Calculated properties

Calculations on MoNaO2 (R-3m) with r2SCAN yield a largest site-resolved magnetic moment of 0.75 μB, a μ_0M_s of 0.00 T, a magnitude of the spin polarisation of the Fermi-level density of states of 0.0 % and a FM stabilisation energy against the most favourable competing order of -29 meV per magnetic atom.
Calculations on Pr2NiMnO6 (P21/c) with r2SCAN (remark: 4f moments left out) yield a largest site-resolved magnetic moment of 2.64 μB, a μ_0M_s of 0.51 T and a FM stabilisation energy against the most favourable competing order of 27 meV per magnetic atom. In the lab, it shows a saturation moment per atom of 0.495 μB (monoclinic double perovskite, ceramic, 10 K, SQUID magnetometry).
With r2SCAN+U, we obtain for FeTl2NaF6 (Fm-3m) a largest site-resolved magnetic moment of 4.09 μB, a μ_0M_s of 0.00 T and a FM stabilisation energy against the most favourable competing order of -1 meV per magnetic atom.
With r2SCAN, we obtain for Ag3F8 (C2/m) (remark: the magnetic order is undecided) a largest site-resolved magnetic moment of 0.44 μB, a μ_0M_s of 0.00 T and a FM stabilisation energy against the most favourable competing order of -6 meV per magnetic atom.
Calculations on Ca2Fe3O3S2 (P4/mmm) with r2SCAN yield a largest site-resolved magnetic moment of 3.38 μB, a μ_0M_s of 0.28 T, a magnitude of the spin polarisation of the Fermi-level density of states of 32 % and a FM stabilisation energy against the most favourable competing order of -19.1 meV per magnetic atom.
With r2SCAN+U, we obtain for CoCuO3 (P1) a largest site-resolved magnetic moment of 0.94 μB, a μ_0M_s of 0.26 T and a FM stabilisation energy against the most favourable competing order of -43.8 meV per magnetic atom.
With r2SCAN, we obtain for AuPd2Gd (P4/mmm) a largest site-resolved magnetic moment of 7.02 μB, a μ_0M_s of 0.00 T, a magnitude of the spin polarisation of the Fermi-level density of states of 0.0 % and a FM stabilisation energy against the most favourable competing order of -7 meV per magnetic atom.
Calculations on CoGaV3Se8 (R3m) with r2SCAN yield a largest site-resolved magnetic moment of 1.58 μB, a μ_0M_s of 0.22 T and a FM stabilisation energy against the most favourable competing order of 4 meV per magnetic atom.
Calculations on Nb3TiS6 (P6322) with r2SCAN yield a largest site-resolved magnetic moment of 0.77 μB, a μ_0M_s of 0.00 T, a magnitude of the spin polarisation of the Fermi-level density of states of 0.0 % and a FM stabilisation energy against the most favourable competing order of -80.9 meV per magnetic atom.
With r2SCAN, we obtain for Ti2VRh3As3 (I-4m2) (remark: the magnetic order is undecided) a largest site-resolved magnetic moment of 1.27 μB, a μ_0M_s of 0.08 T, a magnitude of the spin polarisation of the Fermi-level density of states of 100 % and a FM stabilisation energy against the most favourable competing order of 0.7 meV per magnetic atom.
Calculations on FeCrO3 (R-3) with r2SCAN yield a largest site-resolved magnetic moment of 3.73 μB, a μ_0M_s of 0.00 T and a FM stabilisation energy against the most favourable competing order of -207 meV per magnetic atom.
Calculations on CeIrSi (Pnma) with r2SCAN yield a largest site-resolved magnetic moment of 0.57 μB, a μ_0M_s of 0.16 T, a magnitude of the spin polarisation of the Fermi-level density of states of 41 % and a FM stabilisation energy against the most favourable competing order of 7 meV per magnetic atom.
With r2SCAN, we obtain for EuRbAs2O7 (R3m) (remark: the magnetic order is undecided) a largest site-resolved magnetic moment of 5.92 μB, a μ_0M_s of 0.32 T and a FM stabilisation energy against the most favourable competing order of 0.0 meV per magnetic atom.
With r2SCAN+U, we obtain for CsCoO2 (Cc) a largest site-resolved magnetic moment of 2.72 μB, a μ_0M_s of 0.00 T and a FM stabilisation energy against the most favourable competing order of -181.9 meV per magnetic atom. As measured, CsCoO2 (Cmce) has an ordered moment of 2.628 μB (for Co, 300 K, neutron powder diffraction).
Calculations on NbCr3Ag2S8 (C2) with r2SCAN (remark: the magnetic order is undecided) yield a largest site-resolved magnetic moment of 2.78 μB, a μ_0M_s of 0.39 T and a FM stabilisation energy against the most favourable competing order of 1 meV per magnetic atom.
With r2SCAN, we obtain for inverse spinel Fe2NiO4 (Imma) a largest site-resolved magnetic moment of 3.82 μB, a μ_0M_s of 0.33 T and a FM stabilisation energy against the most favourable competing order of -300 meV per magnetic atom. Measurements on Fe2NiO4 (inverse spinel, Fd-3m) find an ordered moment of 4.73 μB (for Fe, octahedral B site, neutron diffraction). Measurements on Fe2NiO4 (spinel, Fd-3m) find a saturation magnetisation of 0.339 T (298 K).
Calculations on TlCr3O8 (C2/m) with r2SCAN yield a largest site-resolved magnetic moment of 2.22 μB, a μ_0M_s of 0.00 T and a FM stabilisation energy against the most favourable competing order of -11.8 meV per magnetic atom.
With r2SCAN, we obtain for PtFe3B (Pm-3m) a largest site-resolved magnetic moment of 2.68 μB, a μ_0M_s of 1.67 T, a magnitude of the spin polarisation of the Fermi-level density of states of 45 % and a FM stabilisation energy against the most favourable competing order of 112 meV per magnetic atom.
Calculations on TaFeB4 (Cmmm) with r2SCAN yield a largest site-resolved magnetic moment of 0.72 μB, a μ_0M_s of 0.18 T, a magnitude of the spin polarisation of the Fermi-level density of states of 26 % and a FM stabilisation energy against the most favourable competing order of 6 meV per magnetic atom.
Calculations on Sr2MnP3O11 (P21/c) with r2SCAN+U (remark: the magnetic order is undecided) yield a largest site-resolved magnetic moment of 3.38 μB and a μ_0M_s of 0.22 T.
Calculations on Pd3Mn4CaO12 (Im-3) with PBE yield a largest site-resolved magnetic moment of 2.33 μB, a μ_0M_s of 0.00 T and a FM stabilisation energy against the most favourable competing order of -68 meV per magnetic atom.
With r2SCAN, we obtain for Co3La (P63/mmc) a largest site-resolved magnetic moment of 1.89 μB, a μ_0M_s of 0.00 T, a magnitude of the spin polarisation of the Fermi-level density of states of 0.0 % and a FM stabilisation energy against the most favourable competing order of -17 meV per magnetic atom.
Calculations on IrZnSr2O6 (P21/c) with r2SCAN yield a largest site-resolved magnetic moment of 1.14 μB, a μ_0M_s of 0.00 T and a FM stabilisation energy against the most favourable competing order of -42 meV per magnetic atom.
With r2SCAN, we obtain for Mn2OICl (I4mm) a largest site-resolved magnetic moment of 3.97 μB, a μ_0M_s of 0.00 T and a FM stabilisation energy against the most favourable competing order of -153 meV per magnetic atom.